First-principles data

Crystal & Symmetry & System & Functional & Remark & CBM depth below vacuum [eV] & observed \\
\hline
HfSnS$_3$Se(110) surface & #44 & t$_{film}$ = 5.2 Å & HSE06 & - & 4.5 & - \\
CdS (cadmium sulfide) & #160 & (11$\bar{2}$0) facet, t$_{film}$ = 4.1 Å & r2SCAN+D3(BJ)-ATM & - & 3.7 & CdS (P63mc): electron affinity = 4.8 eV (single crystal, photoemission) \\
BaCu2Se2 & P-3m1 & (11-20) surface, 10.4 Å film & LDA & - & 3.0 & - \\
Sr$_4$O$_3$F$_2$(010) surface & #12 & t$_{film}$ = 7.2 Å & r²SCAN & - & 1.1 & - \\
Sc$_2$Sb$_2$Se$_3$Te$_3$ & #8 & two-dimensional structure, layer count 2 & rVV10 & doubtful & 4.2 & - \\
perovskite InCrO$_3$(001) surface & - & t$_{film}$ = 10.3 Å & r2SCAN+rVV10 & not the ground state & 4.2 & - \\
W$_2$SnS$_4$Se$_2$ & - & neutral Sn-on-Se antisite defect (SnSe) (8-fold site) in a sheet, 27 atoms/cell & PBE0@PBE & doubtful & 4.4 & - \\
potassium plutonium chloride K$_2$PuCl$_6$ & #12 & (001) facet, t$_{film}$ = 12.0 Å & LDA+U & doubtful: the cells may differ in a second way, such as a distortion that only some of them made, so their differences needn't come from the stated change & 5.5 & - \\
BiSbSeTe$_2$ & #166 & two-dimensional structure, 1L nanosheet & HSE06+D3(BJ) & doubtful & 4.3 & - \\
Cs3F2Cl & P-3m1 & (10-10) surface, 3.8 Å film & PBEsol & - & 0.9 & - \\
strontium calcium germanide SrCaGe & #216 & (110) facet, t$_{film}$ = 7.8 Å & HSE06 & - & 3.1 & - \\
lead tin sulfide PbSn$_4$S$_5$ & #79 & (100) facet, t$_{film}$ = 18.3 Å & LDA & - & 3.8 & - \\
calcium indium bromide CaInBr$_3$ & #63 & (010) facet, t$_{film}$ = 13.8 Å & r²SCAN & - & 2.8 & - \\
nickel bismuth oxide NiBiO$_4$ & #109 & (110) facet, t$_{film}$ = 4.7 Å & HSE06 & - & 6.3 & - \\
In$_3$Al$_2$P$_3$As$_2$(100) surface & #44 & t$_{film}$ = 4.1 Å & sX-LDA & - & 3.7 & - \\
Al$_5$P$_3$As$_2$(010) surface & #8 & t$_{film}$ = 5.9 Å & WC & - & 5.0 & - \\
AsP3 & - & Pb substituting for As in a sheet, 1 in 12 & HSE06 & doubtful & 5.2 & - \\
TiGeO$_4$(100) surface & #12 & t$_{film}$ = 4.7 Å & HSE12s & - & 3.7 & - \\
sodium magnesium aluminum sulfide NaMg$_2$AlS$_4$ & #121 & (100) facet, t$_{film}$ = 9.0 Å & HISS & - & 3.6 & - \\
BaInP & Pnma & (100) surface, 3.8 Å film & r²SCAN & - & 2.6 & - \\
Hf$_3$S$_2$SeTe$_3$ & #157 & two-dimensional structure, layer count 2 & HSE06+D3(BJ) & doubtful: this k-mesh is coarse for a metal & 4.6 & - \\
CaI$_2$ (calcium iodide) & #166 & two-dimensional structure, layer count 2 & r2SCAN+rVV10 & - & 2.8 & - \\
CuAlTe$_2$ (copper aluminum ditelluride) & #6 & two-dimensional structure, layer count 2 & r2SCAN+D3(BJ) & - & 3.3 & - \\
In$_2$AlAs$_2$Sb(100) surface & #119 & t$_{film}$ = 4.3 Å & HSE06 & - & 3.5 & - \\
GdSI & - & Bi at the S position (BiS) in a sheet, 1 out of 12 & r²SCAN & doubtful & 5.3 & - \\
calcium tungsten oxide Ca$_2$WO$_5$ & #5 & (001) facet, t$_{film}$ = 5.4 Å & HSE06 & - & 1.3 & - \\
potassium lithium sulfide KLiS & - & (100) slab, slab thickness of about 13 Å & SCAN+rVV10 & - & 1.3 & - \\
cadmium zinc oxide CdZnO$_2$ & #33 & (100) facet, t$_{film}$ = 8.8 Å & r2SCAN+rVV10 & - & 4.9 & - \\
CaO & P63/mmc & (11-20) surface, 9.9 Å film & PBEsol & - & 1.4 & CaO (Fm-3m): electron affinity = 1 eV \\
rubidium cobalt nickel sulfide Rb$_2$Co$_2$NiS$_4$ & #69 & (110) facet, t$_{film}$ = 4.9 Å & r²SCAN & - & 2.3 & - \\
matlockite-type BaFI(100) surface & - & t$_{film}$ = 4.6 Å & r²SCAN & - & 1.9 & - \\
Rb2OsO4 & I-42m & (101) surface, 10.2 Å film & r²SCAN & - & 3.0 & - \\